## AgBF₅ in P4/n, #85, oxygen dopant on a fluorine site (2-fold site), 10% O
LDA results
density of states within about 0.4 eV of the Fermi level: 0.252 states/eV per atom

## VSe₅, 2D sheet
HSE06 results
largest spin moment on one atom: 1.411 μB

## TiPtS₄ in P-3m1, #164, rhodium dopant on a platinum site, 1 in 6
vdW-DF3-opt2 results
remark: doubtful: it includes the strain energy of another functional's geometry
substitution energy: -0.09 eV

## delafossite LaCuO2 in R-3m, W substituting for La, 1 in 8
r²SCAN results
computed widest gap near the Fermi level: 1.312 eV
computed gap between filled and empty levels: 0.449 eV

## SrLaIr in P2₁/m, #11, platinum dopant on an iridium site, 1 in 8
r²SCAN results
substitution energy: -1.10 eV

## FrRuF₆ in R-3m, #166
HSE06 results
volume: 20.4 Å³ per atom

## antiperovskite La3InN in Pm-3m, neutral N vacancy, 40-atom cell, from the pure elements
PET-OMat-S (machine-learned potential) results
formation energy: 3.82 eV

## VS₂ in Cmce, #64, 2D sheet, 1 layer
r2SCAN+D3(BJ) results
cleavage energy: 0.42 J/m²

## Bi3Sb2S in C2/m
PET-OMat-S (machine-learned potential) results
shear modulus (Hill average): 13.61 GPa
Young's modulus (Hill average): 37.85 GPa
Poisson's ratio (Hill average): 0.390
longitudinal speed of sound in a polycrystal: 3.036 km/s
transverse speed of sound in a polycrystal: 1.289 km/s
elastic Debye temperature: 138.9 K

## Na₅GaGe₂ in P2₁/m, #11, neutral missing germanium atom (7-fold site), 32-atom cell
HSE06 results
remark: doubtful: a label or description may not fit the structure that was computed
computed widest gap near the Fermi level: 0.433 eV
computed gap between filled and empty levels: 0.000 eV

## RbCl₃ (100) in P-1, #2, 22.0 Å film
LDA results
remark: doubtful: it includes the strain energy of another functional's geometry
surface energy: 0.11 J/m²

## Ba₆NO₃F₂ (010) in C2/m, #12, 5.9 Å film
vdW-DF-C09 results
remark: doubtful: it includes the strain energy of another functional's geometry
surface energy: 0.85 J/m²

## Cs₂MnSe₂ in Ibam, #72
HSEsol results
remark: not the ground state
computed widest gap near the Fermi level: 2.579 eV
computed gap between filled and empty levels: 2.579 eV
largest spin moment on one atom: 4.528 μB

## Ir₂Co₂NiAl₅ (110) in P2/m, #10, 10.6 Å film
optB86b-vdW results
remark: doubtful: it includes the strain energy of another functional's geometry
surface energy: 2.78 J/m²

## Ba₂Ag₄Zn₃Ga in P-4m2, #115, neutral missing silver atom (site 1 of 3), 30-atom cell
r²SCAN results
mean outward shift of the defect site's first shell of neighbours: 0.011 Å
largest shift of a host atom: 0.178 Å

## Sr₄CaS₅ in I4/mmm, #139
PBEsol results
formation energy: -2.20 eV per atom

## BaGaAl (11-20) in P-6m2, #187, 17.7 Å film
PBEsol+D3(BJ) results
work function: 3.13 eV

## V₃Se₄ in C2/m, #12
r²SCAN results
computed band gap: 0.00 eV

## V₂GaC MAX phase
r2SCAN+D3(BJ) results
density of states within about 0.4 eV of the Fermi level: 0.550 states/eV per atom

## IrCo₂Ni (11-20) in P-6m2, #187, 3.9 Å film
PET-OMat-S (machine-learned potential) results
surface energy: 2.51 J/m²

## m-ZrO₂, ruthenium dopant on a zirconium site, 1 in 8
DD-RSH-CAM results
computed widest gap near the Fermi level: 3.814 eV
computed gap between filled and empty levels: 3.814 eV
net spin moment of the cell: 2 μB
largest spin moment on one atom: 1.370 μB
measured: undoped ZrO2 (P21/c): band gap 5.5 eV

## Al₄InP₂Sb₃ in Imm2, #44
r²SCAN results
density: 4.061 g/cm³
mean distance to the nearest neighbour: 2.492 Å
lattice constant a: 4.205 Å
lattice constant b: 21.15 Å
lattice constant c: 5.978 Å
mean distance from In to its 4 nearest neighbours: 2.679 Å

## Ta₂Pt₃S₂Se₈ in C2/m, #12, 2D sheet, 1 layer
N12 results
density of states within about 0.2 eV of the Fermi level: 0.248 states/eV per atom

## W₇MoN₈ in P2, #3, neutral missing tungsten atom (site 3 of 4), 32-atom cell, from the pure elements
HSE06 results
remark: doubtful: it includes the strain energy of another functional's geometry
formation energy: -2.85 eV

## Sc₆ZnSe₅ in C2/m, #12, neutral missing selenium atom (site 1 of 3), 36-atom cell
LDA results
density of states within about 0.4 eV of the Fermi level: 0.497 states/eV per atom

## CrZn₄ (110) in I4/m, #87, 12.6 Å film
HSE06 results
density of states within about 0.2 eV of the Fermi level: 0.239 states/eV per atom
spin polarisation near the Fermi level: -15.94 %
largest spin moment on one atom: 3.911 μB

## CoTi₂S₄ (001) in C2/m, #12, 15.3 Å film
HISS results
density of states within about 0.2 eV of the Fermi level: 0.254 states/eV per atom

## NbTi₂SiC₄ in P3m1, #156, germanium dopant on a carbon site (next to 3 Si and 1 Ti), 1 in 16
PBEsol results
substitution energy: 1.45 eV

## RhNi₅Cu₆ in P2/m, #10
HSE06 results
remark: doubtful: the cells may be in different spin or electronic states, so their differences needn't come from the stated change
spin polarisation near the Fermi level: -19.66 %
largest spin moment on one atom: 1.012 μB

## Y₂RuNi₃P₄ in P-4m2, #115, neutral native phosphorus interstitial, 30-atom cell
r²SCAN results
density of states within about 0.4 eV of the Fermi level: 0.407 states/eV per atom

## K4H3F in Pm-3m, neutral F vacancy, 32-atom cell, from the pure elements
r²SCAN results
formation energy: 6.36 eV

## Y₆Co₂Zn in Immm, #71, iron dopant on a cobalt site (9-fold site), 1 in 8
PBEsol results
density of states within about 0.4 eV of the Fermi level: 1.026 states/eV per atom
spin polarisation near the Fermi level: -2.35 %
net spin moment of the cell: 0.564 μB
largest spin moment on one atom: 0.457 μB